Simulation summary

rVV10 gives CH8N4O4S [P-1] a cell volume per atom of 8.9 A^3/atom.
r2SCAN gives double perovskite barium calcium tungsten oxide [Fm-3m] (remark: without LO-TO splitting) an ω_max(Γ) of 844 cm-1. In the lab, Ba2CaWO6 (Fm-3m) shows a highest zone-centre phonon of 838 cm⁻¹ (powder, Raman).
PBEsol gives yttrium hypocarbide [R-3m] a DOS near EF (about ±0.2 eV) of 0.932 states/eV per atom, an average Fermi velocity of 2.288 10⁵ m/s, a G_VRH of 27.26 GPa, a polycrystalline Young's modulus (Hill) of 71.43 GPa, an elastic stiffness coefficient c11 of 143.6 GPa and an elastic stiffness coefficient c12 of 51.26 GPa.
HSE06 gives Al1 Ga1 In1 Te4 [P-4] (P-4 ordering, 67% unlike pairs) (remark: doubtful: it includes the strain energy of another functional's geometry) a ΔEf of -0.38 eV atom⁻¹.
PBEsol gives high cristobalite (silicon(IV) oxide) (ε = +4.5% along [111], all other strain components zero) an energy relative to the unstrained structure of 25.97 meV atom⁻¹ and a σ_uniaxial (tensile > 0) of 10.91 GPa.
r2SCAN predicts that fergusonite YNbO4 [C2/c] (+2.25% shear strain between [100] and [010]) (remark: doubtful) has an electron band mass of 1.63 m_e.
SG4 predicts that Co3 In12 Ni1 [Amm2] (under 6 GPa pressure) has a DOS near EF (about ±0.4 eV) of 0.402 states/eV per atom.
r2SCAN+D3(BJ) predicts that Br1 Li1 O2 [P42/ncm] has a calculated VBM–CBM gap of 1.93 eV.